{"formula": "SnSi5", "sg": "Imm2", "xc": "PBEsol", "volume [Å³/atom]": 22.1}
{"formula": "orthorhombic NbW", "sg": "Cmmm", "xc": "PET-OMAD-S (machine-learned potential)", "volume [Å³/atom]": 16.5}
{"formula": "HfSiO4", "sg": "I41/amd", "xc": "LDA", "volume [Å³/atom]": 10.5, "experiment": "volume = 10.73 Å³/atom (diffraction)"}
{"formula": "rhombohedral ordered PbSe₀.₅Te₀.₅", "sg": "R3̄m", "xc": "MACE-MPA-0 (machine-learned potential)", "volume [Å³/atom]": 32.8}
{"formula": "monoclinic ordered Cd₀.₇₅Hg₀.₂₅Te", "sg": "Cm", "xc": "PET-OMat-S (machine-learned potential)", "volume [Å³/atom]": 36.5}
{"formula": "trigonal Hf₂ZrCN₂", "sg": "P3̄m1", "xc": "PBE", "volume [Å³/atom]": 12.2}
{"formula": "monoclinic In₃GaAl₂N₆", "sg": "Cm", "xc": "PET-OMAD-S (machine-learned potential)", "volume [Å³/atom]": 13.1}
{"formula": "MoC", "sg": "F-43m", "xc": "PBEsol", "volume [Å³/atom]": 12.5}
{"formula": "RuNiGe2", "sg": "P21", "xc": "PBEsol", "volume [Å³/atom]": 13.3}
{"formula": "InGaSb2", "sg": "P3m1", "xc": "LDA", "volume [Å³/atom]": 30.8}
{"formula": "rock-salt AlAs", "xc": "r2SCAN", "volume [Å³/atom]": 18.2, "experiment": "AlAs (F-43m): volume = 22.67 Å³/atom (diffraction)"}
{"formula": "orthorhombic Co₂Ni₄P₃", "sg": "Amm2", "xc": "PBE", "volume [Å³/atom]": 10.9}
{"formula": "orthorhombic Bi₂SeS₂", "sg": "Pnma", "xc": "PET-OMat-S (machine-learned potential)", "volume [Å³/atom]": 27.4}
{"formula": "rock-salt SnAs", "xc": "PBEsol", "volume [Å³/atom]": 23.3}
{"formula": "Cd3ZnSe2S2", "sg": "Pmm2", "xc": "PET-OMat-S+D3(BJ) (machine-learned potential)", "volume [Å³/atom]": 25.3}
{"formula": "tetragonal Sr₂HfSnO₆", "sg": "I4/m", "xc": "PBEsol", "volume [Å³/atom]": 13.3}
{"formula": "triclinic HfGeSi₂N₄O₂", "sg": "P1", "xc": "LDA", "volume [Å³/atom]": 13.7}
{"formula": "chalcopyrite AgGaS2", "sg": "I-42d", "xc": "PBE", "volume [Å³/atom]": 22.1, "experiment": "volume = 21.30 Å³/atom (diffraction)"}
{"formula": "monoclinic Nb₃Co₈", "sg": "C2/m", "xc": "PBE", "volume [Å³/atom]": 12.5}
{"formula": "trigonal ScGe₂SbTe₅", "sg": "P3m1", "xc": "rVV10", "volume [Å³/atom]": 30.5}
{"formula": "Si4Ge3C", "sg": "P3m1", "xc": "PBEsol", "volume [Å³/atom]": 18.6}
{"formula": "cubic ordered Mg₀.₂₅Zn₀.₇₅O", "sg": "Pm3̄m", "xc": "PBE", "volume [Å³/atom]": 10.0}
{"formula": "AlB2-type ZrB₂", "sg": "P6/mmm", "xc": "PBE", "volume [Å³/atom]": 10.3, "experiment": "volume = 10.18 Å³/atom (diffraction)"}
{"formula": "In3GaTe2Se2", "sg": "Cm", "xc": "SevenNet-l3i5+D3(BJ) (machine-learned potential)", "volume [Å³/atom]": 31.4}